Simulation summary

Q: What does GGA-PBEsol give for ZrNbRe2 (P4/mmm) (+2.25% shear strain between [100] and [001])?
A: The average DOS within approximately ±0.2 eV of the Fermi level is 0.591 states/eV per atom, the ⟨vF⟩ is 5.465 10⁵ m/s, the strain energy is 2.530 meV atom⁻¹ and the σ_shear is 2.215 GPa.

Q: What does PET-OMat-S+D3(BJ) (machine-learned potential) give for MgHg3S4 (I-42m)?
A: The ΔHf is -0.51 eV/atom.

Task: estimate the r²SCAN result for MgGeN2 (Cm) (remark: doubtful).
Answer: reciprocal of the direction-averaged inverse hole effective mass 1.383 m_0

Task: estimate the HSE result for A15 V3Ir (Pm-3n) (+3.6% biaxial strain in the (111) plane, other dimensions held).
Answer: average DOS within approximately ±0.2 eV of the Fermi level 0.356 states/eV per atom, strain energy 61.35 meV atom⁻¹ and average in-plane stress (σxx + σyy)/2 (tensile > 0) 18.91 GPa

Q: What does HSE give for IrNiPb4 (P4/mmm)?
A: The elastic stiffness c33 is 131.5 GPa, the elastic stiffness c44 is 14.99 GPa, the Poisson's ratio (Hill) is 0.376, the vL (polycrystal) is 2.939 km/s, the speed of sound (shear waves, polycrystal) is 1.310 km/s and the ΘD (elastic) is 153.6 K.

Task: estimate the DFT-LDA result for RbAlF4 (P4/mmm).
Answer: min. optical phonon freq. at Γ (imag. as negative) 84.06 1/cm

Q: What does r²SCAN give for In2O3 (C2/m) (+1.5% uniaxial strain along [100])?
A: The cell volume per atom is 12.3 Å^3/atom.
Experimentally, unstrained In2O3 (R-3c) has a volume of 12.61 Å³/atom (diffraction).

Q: What does PET-OMAD-S (machine-learned potential) give for AuAg2Zn (P4/mmm)?
A: The K0 is 121 GPa.

Task: estimate the r²SCAN result for Ta2WZrC4 (Cmmm).
Answer: cell volume per atom 11.3 Å^3/atom

Task: estimate the r²SCAN+SOC result for AgInSiSe4 (I-4).
Answer: ΔHf -0.53 eV/atom

Q: What does GGA-PBEsol give for GaAl2BP4 (R3m) (on the lattice of GaAl2BAs4) (remark: without LO-TO splitting)?
A: The top zone-centre optical mode is 656 1/cm.

Q: What does DFT-LDA give for Sc3Sb2Te (P-3m1)?
A: The average DOS within approximately ±0.2 eV of the Fermi level is 0.365 states/eV per atom.

Task: estimate the GLLB-SC result for anatase HfO2 (I41/amd) (+2% uniaxial strain along [001]).
Answer: computed band gap 7.71 eV
As measured, unstrained HfO2 (monoclinic, P21/c) has a band gap of 5.31 eV (powder, 300 K, diffuse reflectance).

Task: estimate the rSCAN result for RbK2TlCl4 (P2/m).
Answer: computed smallest direct gap 4.539 eV

Q: What does r²SCAN give for Ba3Zn2O5 (Immm) (remark: without LO-TO splitting)?
A: The top zone-centre optical mode is 493 1/cm.

Task: estimate the r²SCAN result for Ba2Ca2P2O (I4/mmm).
Answer: conduction-band effective mass 0.26 m_0

Q: What does DFT-LDA give for TiNbSnC (P-3m1)?
A: The computed band gap is 0.00 eV.

Task: estimate the GGA-PBEsol result for SnGe (P4/nmm).
Answer: ρ0λ within the basal plane 5.843 10⁻¹⁶ Ω m² and ρ0λ along c 8.166 10⁻¹⁶ Ω m²

Q: What does GGA-PBEsol give for In4Br3Cl (Cm)?
A: The conduction-band effective mass is 0.19 m_0.

Q: What does r²SCAN give for Nb7Au (P4/mmm) (at 4 GPa)?
A: The unit cell dimension a is 6.472 Å, the unit-cell edge length c is 3.348 Å, the mass density is 10.03 g/cm3, the average nearest-neighbor distance ⟨dNN⟩ is 2.815 Å, the shortest bond length from Au to its first coordination sphere is 2.876 Å and the distance from gold to the furthest atom in its first coordination sphere is 3.348 Å.

Q: What does PET-OMat-S (machine-learned potential) give for Ag2HgGeTe4 (I-42m)?
A: The min. optical phonon freq. at Γ (imag. as negative) is 23.89 1/cm.

Task: estimate the HSE result for LaBiO2S (I4mm).
Answer: computed smallest direct gap 2.795 eV

Q: What does r²SCAN+rVV10 give for BaSr2MgSi2O8 (P-3m1)?
A: The computed band gap is 5.77 eV.

Task: estimate the HSE result for SrN (C2/m).
Answer: ΔHf -0.42 eV/atom